zirconium platinum sulfide (ZrPt₃S₈) (space group P-3m1)
functional: rVV10
cell volume per atom: 20.4 Å³/atom

NaSTeY (space group R3m)
functional: HSE06
cell volume per atom: 27.8 Å³/atom

FrBe2BO3F2 (space group R32), +1% biaxial strain in the (0001) plane
functional: PBEsol
cell volume per atom: 14.1 Å³/atom

ordered AlP₀.₅As₀.₅ (space group R-3m), (0001) biaxial strain, ε = +1.6%
functional: HSE06
cell volume per atom: 17.3 Å³/atom

ordered ZrS₀.₅SeTe₀.₅ (space group P3m1)
functional: LDA
cell volume per atom: 23.7 Å³/atom

hafnium zirconium titanium sulfide (HfZrTiS₆) (space group P3m1), [11-20] axis strained uniaxially by -1.5%
functional: rVV10
cell volume per atom: 21.6 Å³/atom

scandium gallium nitride (Sc₅GaN₆) (space group Pmmm)
functional: HSE06
cell volume per atom: 11.0 Å³/atom

TiMo3Se2Te6 (space group P3m1), +1% uniaxial strain along [1-100]
functional: r²SCAN+rVV10
cell volume per atom: 25.0 Å³/atom

ordered Mg₀.₂₅Cd₀.₇₅Se₀.₂₅Te₀.₇₅ (space group P3m1)
functional: r2SCAN
cell volume per atom: 33.3 Å³/atom

Ir-Pt compound IrPt (space group R-3m)
functional: PBEsol
cell volume per atom: 14.5 Å³/atom

MAX-phase niobium gallium carbide, (10-10) biaxial strain, ε = +0.8%
functional: GAM
cell volume per atom: 14.4 Å³/atom

barium nickelate (BaNiO₃) (space group P6₃mc)
functional: PBEsol
cell volume per atom: 13.0 Å³/atom
experimental value: volume = 13.20 Å³/atom (diffraction)

Ag₂At₆AuLi₃ (space group P31m)
functional: PBEsol
cell volume per atom: 35.6 Å³/atom

SrCaCu2 (space group Amm2)
functional: BEEF-vdW
cell volume per atom: 27.0 Å³/atom

ordered Ta₁.₅Nb₁.₅Ir (space group Pmm2)
functional: SevenNet-0 (machine-learned potential)
cell volume per atom: 17.4 Å³/atom

BiIn₂P (space group I-42d)
functional: r²SCAN+SOC
cell volume per atom: 31.5 Å³/atom

Ni3SnN (space group Pm-3m), -3% biaxial strain in the (111) plane
functional: PBEsol
cell volume per atom: 11.2 Å³/atom

ZnCdAl2Cl8 (space group P1)
functional: r²SCAN+D3(BJ)
cell volume per atom: 26.2 Å³/atom

hafnium manganese iron phosphide (HfMnFeP₂) (space group F222)
functional: r2SCAN
cell volume per atom: 12.7 Å³/atom

Cu2InGaO4 (space group P-6m2)
functional: r2SCAN
cell volume per atom: 12.3 Å³/atom

Bi2Ti4O11 (space group C2/m)
functional: PBEsol
cell volume per atom: 12.1 Å³/atom
experimental value: volume = 12.24 Å³/atom (diffraction)

Cd₂S₃Se₃Zn₄ (space group P3m1), (10-10) biaxial strain, ε = +0.5%
functional: PET-OMAD-S (machine-learned potential)
cell volume per atom: 22.6 Å³/atom

Rh-Co compound RhCo₅ (space group P4/mmm)
functional: PBEsol
cell volume per atom: 11.1 Å³/atom

Ag₂HgS₃SeSn (space group Cm)
functional: PBEsol
cell volume per atom: 24.7 Å³/atom